First-principles data

When CeGa (space group R-3m) is calculated with PBEsol, the volume is 20.9 Å³ per atom.
We ran PBEsol on Mn7Al2 (space group P-3m1, #164) (remark: doubtful) and found that its volume is 11.1 Å³ per atom.
In experiments on unstrained Ti6O (P-31c), the volume is 15.49 Å³/atom (diffraction). When Ti6O (space group P-31c, #163) (ε_biax = +2.4% in the (10-10) plane) is calculated with PBEsol, the volume is 15.1 Å³ per atom.
In experiments on unstrained C16H4Cl4N4 (P-1), the volume is 12.89 Å³/atom (296 K, diffraction). We ran r²SCAN+D3(BJ) on C16H4Cl4N4 (space group P-1, #2) (ε_biax = +0.5% in the (001) plane) and found that its volume is 12.5 Å³ per atom.
When CdZnGe2As4 (space group I-4) (+0.8% uniaxial strain along [001]) is calculated with optPBE-vdW, the volume is 25.4 Å³ per atom.
When tetragonal CHN (space group I4mm, #107) (at 1 gigapascals) is calculated with HSE06+D3, the volume is 12.3 Å³ per atom.
We ran PBEsol on CrRuFeGa (space group F-43m) and found that its volume is 12.2 Å³ per atom.
Experimentally, unstrained UReB3 (P63/mmc) has a volume of 11.40 Å³/atom (diffraction). We ran r²SCAN+SOC on UReB3 (space group P63/mmc, #194) (uniaxial strain ∥ [11-20]: +1.6%) and found that its volume is 11.4 Å³ per atom.